Simulation summary

formula & space group & case & measured & functional & average volume per atom [Å³ per atom] \\
\hline
TlTi$_5$Se$_8$ & C2/m & - & volume 21.22 Å³/atom (diffraction) & PET-MAD-S 1.6 (machine-learned potential) & 22 \\
calcium gallium sulfide (CaGa$_2$S$_4$) & Cccm & -1.5% uniaxial strain along [100] & unstrained CaGa2S4 (P21/c): volume 22.55 Å³/atom (270 K, diffraction) & PET-OMAD-S (machine-learned potential) & 21 \\
In$_2$PCl & R-3m & - & - & PET-OMAD-S (machine-learned potential) & 24 \\
GeSi$_5$ & P3m1 & at 2 GPa & - & GFN1-xTB (tight binding) & 22 \\
PbSnSSe & Pmm2 & - & - & r2SCAN & 28 \\
HfZrGe$_2$O$_8$ & I-4 & - & - & SevenNet-0 (machine-learned potential) & 11 \\
ZrVS4 & P-6m2 & +0.5% biaxial strain in the (0001) plane & - & PBE+D3(BJ) & 19 \\
In2CS & P3m1 & - & - & r2SCAN+D3(BJ) & 21 \\